According to HSE06, alpha-sodium cobalt oxide has a theoretical band gap of 4.10 eV.
At the r²SCAN level, hafnium disilicide (space group Pmmn) shows a theoretical band gap of 0.00 eV. Experiment gives HfSi2 (Cmcm) a band gap of 0 eV (metallic, no gap).
At the r2SCAN+rVV10 level, AgCuBr2 (space group I-42d) shows a theoretical band gap of 0.67 eV.
At the HSE06 level, SmZnPO (space group R-3m) (remark: 4f levels left out) shows a theoretical band gap of 1.89 eV.
According to DD-r2SCANH with spin-orbit coupling, BaTa2V2O11 (space group R-3m) has a theoretical band gap of 5.02 eV. In experiments on it, the band gap is 2.36 eV (powder, UV-vis diffuse reflectance).
At the HSE06 level, LiB4O2N3 (space group Fmm2) shows a theoretical band gap of 2.39 eV.
At the PBEsol level, ScAlF6 (space group R-3) shows a theoretical band gap of 6.69 eV.
According to HSE06, NaBaHO (space group P4/mmm) has a theoretical band gap of 3.42 eV.